Formula	Space group	System	Method	Remark	Result	lab value
Cr23C6	Fm-3m	-	r2SCAN meta-GGA	-	absorption cross section per unit volume of a small sphere in water from 400 to 700 nm 8.7 μm²/μm³; absorption cross section per unit volume of a small sphere in water from 700 to 1350 nm 3.3 μm²/μm³	-
MgPt2In2	Pmmn	-	r2SCAN meta-GGA	-	G 25.2 GPa; Young's modulus E 70.3 GPa; Poisson's ratio 0.40; ρ_calc 11 g cm⁻³; bulk modulus (K) 113 GPa; Ranganathan–Ostoja-Starzewski anisotropy index 4.6	-
In2SnTeO8	Cmmm	-	r2SCAN meta-GGA	-	EFG V_zz (Te) 4.67 ×10²¹ V/m²; Te-site field-gradient asymmetry parameter 0.28	-
La2Ag3AuAl4	P-4m2	-	r2SCAN meta-GGA	-	average partial charge on lanthanum by Bader partitioning 1.54 e; average partial charge on silver by Bader partitioning -1.79 e; average partial charge on gold by Bader partitioning -1.98 e; average partial charge on aluminum by Bader partitioning 1.06 e	-
selenium disulphide	P1	-	r2SCAN + SOC	-	spin-splitting energy ΔE (VB) 41 meV; spin-splitting parameter α of the valence band 0.21 eV Å; SOC-induced conduction-band spin splitting 0.00 meV; spin-splitting coefficient α for conduction electrons 0.11 eV Å	-
CuC3N3H4Br	P-1	-	r2SCAN + SOC	-	spin-splitting energy ΔE (VB) 0.00 meV; spin-splitting parameter α of the valence band 0.00 eV Å; SOC-induced conduction-band spin splitting 0.00 meV; spin-splitting coefficient α for conduction electrons 0.00 eV Å	-
Nb2IrPd	P4/mmm	-	r2SCAN meta-GGA	-	width of the photon-energy range with hyperbolic dispersion 0.00 eV; interband ε_2 averaged over 800–2500 nm 30	-
double perovskite Sr2InReO6	-	-	r2SCAN meta-GGA	-	K/G 2.38; speed of longitudinal sound waves 5.93 km/s; transverse elastic wave velocity v_t 3.08 km/s; average acoustic velocity 3.44 km/s; Debye temperature T_D 434 K; theoretical minimum κ_L 1.2 W/(m·K)	-
PdZrF6	R-3	-	r2SCAN meta-GGA	-	in-plane (ab) hole effective mass 14 mₑ; m_h* along c 11 mₑ	-
V3Ru7	Immm	99Ru Mössbauer resonance	r2SCAN meta-GGA	-	average isomer shift relative to Ru metal 0.05 mm/s	-
BaIr4As12	Im-3	-	r2SCAN meta-GGA	-	CIELAB lightness L* 71; CIELAB a* -4; CIELAB b* -6; C*_ab 7	-
MnRuAl2	P4/mmm	-	r2SCAN meta-GGA	-	unscreened free-carrier plasma energy ħω_p 3.20 eV; lowest plasmon energy 20.12 eV; total solar absorptance of an opaque surface 48 %; VLT (10 nm film) 21 %; interband ε_2 averaged over 800–2500 nm 21	-
ScCo2Al	Pmma	-	r2SCAN meta-GGA	-	atomic volume 15 Å³ per atom	-
KTi(SO4)2·H2O	P21/m	-	r2SCAN+U	-	absolute value of eQV_zz/h at the titanium nucleus 45.0 MHz; highest nuclear quadrupole resonance frequency of titanium 8.98 MHz	-
Hf3Zr3MnSb2	P-62m	-	r2SCAN meta-GGA	-	formation energy -0.5 eV per atom	-
WIrP	Pnma	-	r2SCAN meta-GGA	-	average Bader volume of W 13.8 Å³; average Bader volume of Ir 16.1 Å³; average Bader volume of P 11.8 Å³	-
Li3TaS4	P-43m	-	r2SCAN + SOC	-	spin-splitting energy ΔE (VB) 0.00 meV; SOC-induced conduction-band spin splitting 0.00 meV	-
GeAt2	R-3m	-	r2SCAN + SOC	-	spin-splitting energy ΔE (VB) 0.00 meV; spin-splitting parameter α of the valence band 0.00 eV Å; SOC-induced conduction-band spin splitting 0.00 meV; spin-splitting coefficient α for conduction electrons 0.00 eV Å	-
BiTaW2O10	Amm2	-	r2SCAN meta-GGA	-	closest W–O contact distance 1.78 Å; closest Ta–O contact distance 1.91 Å; closest Bi–O contact distance 2.12 Å	-
Pt3AgB	P-6m2	-	r2SCAN meta-GGA	-	EFG V_zz (Ag) 2.52 ×10²¹ V/m²; Ag-site field-gradient asymmetry parameter 0.02; EFG V_zz (B) -0.48 ×10²¹ V/m²; B-site field-gradient asymmetry parameter 0.02; absolute value of eQV_zz/h at the boron nucleus 0.474 MHz; highest nuclear quadrupole resonance frequency of boron 0.237 MHz	-
CrV2O6	P42/mnm	-	r2SCAN+U	-	K/G 2.04; speed of longitudinal sound waves 8.76 km/s; transverse elastic wave velocity v_t 4.77 km/s; average acoustic velocity 5.32 km/s; Debye temperature T_D 741 K; theoretical minimum κ_L 2.2 W/(m·K)	-
Lu2Ni3Si5	Ibam	-	r2SCAN meta-GGA	metallic, and in good metals electrons carry most of the heat	K/G 1.92; speed of longitudinal sound waves 5.73 km/s; transverse elastic wave velocity v_t 3.18 km/s; average acoustic velocity 3.54 km/s; Debye temperature T_D 434 K; theoretical minimum κ_L 1.1 W/(m·K)	-
calcium iron arsenide	I4/mmm	-	r2SCAN meta-GGA	-	ρλ product along the least favorable axis 107 ×10⁻¹⁶ Ω m²	-
RbPbTbCl6	P-31c	-	r2SCAN+rVV10	-	closest Tb–Cl contact distance 2.65 Å; closest Pb–Cl contact distance 2.88 Å; closest Rb–Cl contact distance 3.24 Å	-
enstatite (magnesium metasilicate)	-	-	r2SCAN meta-GGA	-	B_0 109 GPa	bulk modulus 108 GPa (enstatite, 298 K, adiabatic)
SrCaIr2N2	P-4m2	-	r2SCAN meta-GGA	-	CIELAB lightness L* 72; CIELAB a* 17; CIELAB b* -6; C*_ab 18	-
C26H38CuN4O8	P1	-	r2SCAN+rVV10	-	EFG V_zz (Cu) -6.67 ×10²¹ V/m²; Cu-site field-gradient asymmetry parameter 0.12; absolute value of eQV_zz/h at the copper nucleus 35.5 MHz; highest nuclear quadrupole resonance frequency of copper 17.8 MHz	-
C14H8N2O4	Pc	-	r2SCAN+rVV10	-	energy above the convex hull 346 meV per atom; E_coh per atom 5.41 eV per atom; ρ_calc 1.61 g cm⁻³	-
LaPd2Zn10	Fmmm	-	r2SCAN meta-GGA	-	unscreened free-carrier plasma energy ħω_p 5.10 eV; minimum unscreened plasma energy over polarizations 4.77 eV; lowest plasmon energy 11.98 eV; plasmonic quality factor −ε_1/ε_2 at 633 nm 0.71; total solar absorptance of an opaque surface 27 %; VLT (10 nm film) 24 %	-
Sr2Mg5Ag4	Immm	-	r2SCAN meta-GGA	-	CIELAB lightness L* 91; CIELAB a* 0.00; CIELAB b* 4; C*_ab 4	-
diindium trisulfide	R-3	-	r2SCAN meta-GGA	-	G 26.4 GPa; Young's modulus E 69.1 GPa; Poisson's ratio 0.31; ρ_calc 4.68 g cm⁻³; bulk modulus (K) 60.1 GPa; Ranganathan–Ostoja-Starzewski anisotropy index 0.63	In2S3 (I41/amd): density 4.63 g/cm³, bulk modulus 57 GPa (powder, 300 K, synchrotron X-ray diffraction in a diamond anvil cell)
Y2MgCu3Ge4	P-4m2	-	r2SCAN meta-GGA	-	average partial charge on yttrium by Bader partitioning 1.73 e; average partial charge on magnesium by Bader partitioning 1.58 e; average partial charge on copper by Bader partitioning -0.40 e; average partial charge on germanium by Bader partitioning -0.96 e	-